Simulation summary

Compound  Space group  Case  Functional  Bulk modulus [GPa]  expt.
Sc5AlN6  P31m  -  PBEsol  171  -
AgNiCu2  Cm  -  SevenNet-0 (machine-learned potential)  134  -
orthorhombic TaVAsP  Imm2  -  PET-OMat-S (machine-learned potential)  162  -
VNb2CN2  P3m1  -  PET-MAD-S 1.6 (machine-learned potential)  266  -
trigonal InGaAlP3  P3m1  -  PET-OMat-S (machine-learned potential)  71  -
trigonal ordered Hg0.25Cd0.75S0.75Se0.25  P3m1  -  Stillinger-Weber (force field)  61  -
CdIn2SnSb4  Cm  -  PET-OMAD-S (machine-learned potential)  43  -
cubic rubidium lead iodide  Pm-3m  -  PET-OMat-S (machine-learned potential)  15  -
tetragonal ordered CdS0.5Te0.5  P-4m2  -  LDA  54  -
Ti4SiAl3  Cmmm  -  PET-OMAD-S (machine-learned potential)  117  -
monoclinic HfSn2GeO8  P2/m  -  MACE-MPA-0+D3(BJ) (machine-learned potential)  195  -
6H-zinc sulphide  -  P63mc starting geometry (form 2)  PBE  71  ZnS (sphalerite, F-43m): bulk modulus 76.9 GPa
tetragonal rutile tin dioxide  -  at 8 gigapascals  PBE+D3(BJ)  221  SnO2 (P42/mnm) at ambient pressure: bulk modulus 203 GPa (polycrystal, ultrasonic)
tetragonal ordered ZrGe0.5Si0.5S  P-4m2  -  BLYP  106  -
orthorhombic CdBe4SSe4  Imm2  -  PET-OMat-S (machine-learned potential)  69  -
rhombohedral BiSbTe3  R3m  -  SevenNet-l3i5+D3(BJ) (machine-learned potential)  37  -
zinc-blende AlP  F-43m  -  PBE  82  bulk modulus 95 GPa
rhombohedral RuCo3Si8  R-3m  -  PET-OMat-S (machine-learned potential)  159  -
tetragonal ordered Ga0.8Al0.2P  I-4m2  -  PBE  78  -
zincblende cadmium oxide  -  -  MACE-MPA-0 (machine-learned potential)  89  CdO (Fm-3m): bulk modulus 140 GPa
orthorhombic NbMoCo2Si2  Pmn21  -  MACE-MPA-0 (machine-learned potential)  245  -
Ba2TiO4  I4/mmm  -  CHGNet 0.3.0 (machine-learned potential)  88  -
bcc iron  -  -  PBEsol  220  bulk modulus 168 GPa (bcc)
Mg3GaC  Pm-3m  -  PBE  63  -